First-principles data

## Nb1 Pt1 Ru2 (P4/mmm)
PET-MAD-S 1.6 (machine-learned potential) results
bulk modulus: 250 GPa

## Cu2 Mo1 (I4/mmm)
HSE results
bulk modulus: 182 GPa

## Au4 Cu1 Sn3 (Pmm2)
PET-MAD-S 1.6 (machine-learned potential) results
bulk modulus: 85 GPa

## LaSnSbSe6 (P312)
GGA-PBEsol results
bulk modulus: 52 GPa

## Bi1 F1 O2 Pb1 (P21/m)
SevenNet-l3i5 (machine-learned potential) results
bulk modulus: 48 GPa

## La2Sr2S3OCl2 (Pm)
r²SCAN results
bulk modulus: 14 GPa

## Al2 C1 N1 O1 Sc1 (R-3m)
GGA-PBEsol results
bulk modulus: 187 GPa

## nickel monoaluminide (Pmmn)
GGA-PBEsol results
bulk modulus: 166 GPa
experimental value: NiAl (Pm-3m): bulk modulus 166 GPa

## Al2 Cu1 P1 S2 (I-4m2)
GGA-PBEsol results
bulk modulus: 89 GPa

## Cu1 Pt1 Rh2 (I-4m2)
GGA-PBEsol results
bulk modulus: 262 GPa

## Cd5 S2 Se1 Te2 (I-4m2)
Stillinger-Weber (force field) results
bulk modulus: 50 GPa

## K2 O6 Ru1 Ti1 (Amm2)
MACE-MPA-0 (machine-learned potential) results
bulk modulus: 52 GPa

## N1 Ni1 Sn3 (Cmcm)
PET-OMat-S (machine-learned potential) results
bulk modulus: 86 GPa

## Hf3TiC2N2 (Pmm2)
GGA-PBEsol results
bulk modulus: 262 GPa

## Co2 Sb2 Ta1 V1 (P-4m2)
MACE-MPA-0 (machine-learned potential) results
bulk modulus: 163 GPa

## Ba3Sr5Ge16 (Pm)
PET-MAD-S 1.6 (machine-learned potential) results
bulk modulus: 34 GPa

## Ba1 H1 Mg1 P1 (P63mc)
PET-OMat-S+D3(BJ) (machine-learned potential) results
bulk modulus: 44 GPa

## Cu2 La1 Ni1 (R3m)
PET-OMat-S (machine-learned potential) results
bulk modulus: 79 GPa

## Al1 Ba1 Zn2 (R-3m)
GGA-PBEsol results
bulk modulus: 44 GPa

## Ge1 N4 Sn1 Zn2 (I-4)
PET-MAD-S 1.6 (machine-learned potential) results
bulk modulus: 161 GPa

## Mg4InGaP2N8 (Pm)
GGA-PBEsol results
bulk modulus: 156 GPa

## Mo3 Ta5 (Im-3m)
LDA results
bulk modulus: 246 GPa

## W4NiGaC2 (P-6m2)
GGA-PBEsol results
bulk modulus: 251 GPa

## B1 Ga5 P6 (Pmm2)
GFN1-xTB (tight binding) results
bulk modulus: 77 GPa

## Cd2 Pb3 S2 Se3 (R3m)
LDA results
bulk modulus: 69 GPa

## Ge2 Mo1 Si2 Ti1 (C2)
GGA-PBEsol results
bulk modulus: 162 GPa

## Hg6 S3 Se2 Te1 (P31m)
Stillinger-Weber (force field) results
bulk modulus: 57 GPa

## MgAu3In2 (P-3m1)
GGA-PBEsol results
remark: doubtful: it relaxed to a cell whose proportions differ from the given one's by over 8%
bulk modulus: 90 GPa

## As1 Zr2 (I4/mmm)
GGA-PBEsol results
bulk modulus: 135 GPa

## Ca2MgS3 (P-3m1)
PET-MAD-S 1.6 (machine-learned potential) results
bulk modulus: 66 GPa

## barium molybdate (I41/amd)
r²SCAN results
bulk modulus: 57 GPa
experimental value: BaMoO4 (scheelite, I41/a): bulk modulus 56 GPa (high-pressure synchrotron powder X-ray diffraction)

## B2 Ni2 Ti1 (I4/mmm)
GGA-PBEsol results
bulk modulus: 260 GPa